Compound & Symmetry & System & expt. & Functional & Volume [Å^3/atom] \\
\hline
CsRbSc2Se4 & C2/m & -1.5% uniaxial strain along [001] & - & SevenNet-0 (machine-learned potential) & 29.0 \\
SnCdSe2 & No. 123 & - & - & PBEsol & 24.1 \\
Li8SnO6 (octalithium stannate) & No. 148 & +1% (10-10) biaxial strain & unstrained Li8SnO6 (R-3): volume = 8.77 Å³/atom (diffraction) & PBEsol & 8.9 \\
PtPd3Ni2Si3 & Amm2 & - & - & PET-OMAD-S (machine-learned potential) & 13.0 \\
hexagonal Rb3Sb & P63/mmc & -3% uniaxial strain along [1-100] & - & MACE-MPA-0 (machine-learned potential) & 49.8 \\
BN (boron nitride) & No. 42 & 2 GPa & BN (F-43m) at ambient pressure: volume = 5.91 Å³/atom (diffraction) & rev-vdW-DF2 & 8.5 \\
HfWO4 & No. 7 & -0.5% (001) biaxial strain & - & MACE-MPA-0 (machine-learned potential) & 11.7 \\
Mg5ZnO6 & No. 12 & - & - & LDA & 9.3 \\
Rb6GaAlO6 & No. 8 & -3.6% (001) biaxial strain & - & PBE & 20.1 \\
TaNb2N3 & No. 38 & +4.5% uniaxial deformation along [010] & - & MACE-MPA-0 (machine-learned potential) & 11.1 \\
α-gallium oxide & - & 3 GPa & Ga2O3 (C2/m) at ambient pressure: volume = 10.44 Å³/atom (273 K, diffraction) & revPBE & 10.3 \\
Ga6AlP3As4 & No. 160 & +2% (0001) biaxial strain & - & PBEsol & 22.2 \\